DFT results

crystal  space group  theory  enthalpy of formation [eV per atom]  experimental value
Li2CdFeCl6  P1, #1  r2SCAN+U  -1.6  -
IrAuIn4  P4/mmm  DFT (r2SCAN)  -0.3  -
VTeF2  P2/c, #13  r2SCAN+U+rVV10  -2.1  -
Eu3B2S6  C2/c, #15  DFT (r2SCAN)  -1.6  -
Y2Rh2Cu15  R-3m, #166  DFT (r2SCAN)  -0.2  -
Ca3Mg2Cu2P4  P-3m1  DFT (r2SCAN)  -1.0  -
Ba4YU3O12  C2/m  r2SCAN+U  -3.5  -
K3Na3CoBr8  R-3m  r2SCAN+U+rVV10  -1.6  -
BeSc6Br10  P-1, #2  r2SCAN+rVV10  -1.6  -
BaAg2S2  I4/mmm, #139  DFT (r2SCAN)  -1.0  -
PdCuP  F-43m, #216  DFT (r2SCAN)  -0.2  -
Sr3GeO5  P-43m, #215  DFT (r2SCAN)  -2.7  -
BaNi5Ga3  Cmcm, #63  DFT (r2SCAN)  -0.3  -
La3Y2Sc  Cmmm  DFT (r2SCAN)  0.1  -
Sr2Au3Zn4Sn  P-4m2, #115  DFT (r2SCAN)  -0.5  -
Mg2SnBi  P4/mmm, #123  r2SCAN+rVV10  -0.1  -
PtAg2Au6  C2/m, #12  DFT (r2SCAN)  0.0  -
In5Se5Cl  P21/m  r2SCAN+rVV10  -0.7  -
LaAu2Ge  P6_3/mmc, #194  DFT (r2SCAN)  -0.7  -
C16H12Br2CuN2O2  P-1, #2  r2SCAN+rVV10  -0.1  -
Cs2S2O8  P21/c  DFT (r2SCAN)  -1.6  -
Tl2Au2PuSe4  C2/m, #12  r2SCAN+rVV10  -0.7  -
Sc(OH)I2·5H2O  P-1  r2SCAN+rVV10  -1.3  -
Pd3Pt2Sn2  C2/m, #12  DFT (r2SCAN)  -0.4  -
ScPd2Pt5  I4/mmm, #139  DFT (r2SCAN)  -0.6  -
C15H15BrN4  P2_1/m, #11  r2SCAN+rVV10  0.0  -
YIr2  P6_3/mmc, #194  DFT (r2SCAN)  -0.9  YIr2 (Fd-3m): formation enthalpy = -178 kJ/mol (give or take 0.029, by direct-synthesis calorimetry)
CaHgUBr6  P-31c  r2SCAN+rVV10  -1.6  -
BaCuTe2  P4/nmm, #129  r2SCAN+rVV10  -1.1  -
VPd3  Pm-3m, #221  DFT (r2SCAN)  -0.3  -
K3CaHAs2O8  C2/m, #12  DFT (r2SCAN)  -2.0  -
W2AlGe3  P4mm, #99  DFT (r2SCAN)  0.0  -